First-principles data

GGA-PBEsol run on (110)-oriented Ir₃Zn₇ surface [C2/m, No. 12], 14.7 Å thick layer finished: work function Φ = 4.4 eV
HSE run on (101̄1)-oriented Ti₂In₂N surface [R3̄m, No. 166], 8.1 Å thick layer finished: work function Φ = 3.5 eV
MVS run on (010)-oriented TaV₂N surface [C2/m, No. 12], 8.7 Å thick layer finished: work function Φ = 4.5 eV
GGA-PBEsol run on RuPt2Ni2Al5 [P4mm], (110) surface, 8.5 Å film finished: work function Φ = 4.9 eV
r²SCAN run on (100)-oriented HfZrSn surface [P4/nmm, No. 129], 6.1 Å thick layer finished: work function Φ = 4.0 eV
GGA-PBEsol run on (112̄0)-oriented Ru₂PtNiAl₄ surface [R3̄m, No. 166], 6.3 Å thick layer finished: work function Φ = 5.0 eV
GGA-PBEsol run on (112̄0)-oriented BaCuBi surface [P6̄m2, No. 187], 6.9 Å thick layer finished: work function Φ = 3.3 eV
mBEEF run on (101̄0)-oriented Sc₆WSb₂ surface [P6̄2m, No. 189], 19.6 Å thick layer finished: work function Φ = 3.2 eV
HISS run on (112̄0)-oriented SrMg₂Rh surface [R3m, No. 160], 6.9 Å thick layer finished: work function Φ = 3.1 eV
GGA-PBEsol run on (110)-oriented Sc₅RuPd₄ surface [P4/mmm, No. 123], 6.9 Å thick layer finished: work function Φ = 3.9 eV
HISS run on (110)-oriented LaScGa₂ surface [Fm3̄m, No. 225], 10.0 Å thick layer finished: work function Φ = 3.4 eV
r²SCAN run on (112̄0)-oriented NbCrGaC surface [P6₃mc, No. 186], 6.0 Å thick layer finished: work function Φ = 3.7 eV
HSE run on (101̄0)-oriented In₃Se surface [R3̄m, No. 166], 4.5 Å thick layer (remark: doubtful) finished: work function Φ = 4.2 eV
r²SCAN run on (001)-oriented Ba₂VS₄ surface [I4/mmm, No. 139], 15.6 Å thick layer finished: work function Φ = 4.0 eV
GGA-PBEsol run on (110)-oriented Sc₅Co₄Ga surface [P4/mmm, No. 123], 6.6 Å thick layer finished: work function Φ = 4.0 eV
r²SCAN run on (001)-oriented Sc₂ZnN surface [Cmcm, No. 63], 4.4 Å thick layer finished: work function Φ = 3.0 eV
HSE run on CrMnAl₂, (110) film, thickness ≈ 10 Å, Cd substituted for the outermost Al finished: work function Φ = 4.5 eV
HSE run on (010)-oriented Sn₆SSe₅ surface [C2/m, No. 12], 6.3 Å thick layer finished: work function Φ = 4.5 eV
HSE run on (100)-oriented Y₅SnSe₄ surface [I4/m, No. 87], 4.6 Å thick layer (remark: doubtful) finished: work function Φ = 2.9 eV
GGA-PBEsol run on Mg4IrCu2, (0001) film, about 14 Å thick (on the ordered crystal's own axes), with Cd for the outermost Mg finished: work function Φ = 4.1 eV
GGA-PBEsol run on (001)-oriented Ca₈Y surface [I4/mmm, No. 139], 10.9 Å thick layer finished: work function Φ = 2.8 eV
HSE run on CoPt3, (111) film, about 11 Å thick, with Ti for the outermost Co finished: work function Φ = 5.3 eV
GGA-PBEsol run on (100)-oriented SrScSb surface [P4/nmm, No. 129], 11.3 Å thick layer finished: work function Φ = 3.3 eV
r2SCAN+D3(BJ) run on (112̄0)-oriented Sc₂NS surface [P6₃/mmc, No. 194], 6.6 Å thick layer finished: work function Φ = 2.8 eV
GGA-PBEsol run on (100)-oriented CrB-type ScGa surface, 15.8 Å thick layer finished: work function Φ = 3.6 eV
HISS run on La₃Y₂, (10-11) film, ~9 Å thick ({733} of the parent cubic lattice), outermost Y replaced by Lu finished: work function Φ = 3.2 eV
r²SCAN run on (101)-oriented La₄PdZn surface [P4/mcc, No. 124], 7.0 Å thick layer finished: work function Φ = 2.9 eV
LDA run on (001)-oriented InNiO₃ surface [Pnma, No. 62], 7.6 Å thick layer (remark: doubtful) finished: work function Φ = 6.1 eV
GGA-PBEsol run on (001)-oriented α-iron disilicide surface, 15.3 Å thick layer finished: work function Φ = 5.5 eV [lab value: FeSi2 (Cmce): work function = 4.7 eV (film, ultraviolet photoelectron spectroscopy)]
N12 run on (010)-oriented In₂Al surface [Fddd, No. 70], 9.7 Å thick layer finished: work function Φ = 3.7 eV
PBEsol+D3(BJ) run on (001)-oriented Mg₄In₄Sn surface [I4/mmm, No. 139], 6.6 Å thick layer finished: work function Φ = 4.0 eV
LDA run on NbRhSb [F-43m], (110) surface, 10.9 Å film finished: work function Φ = 4.2 eV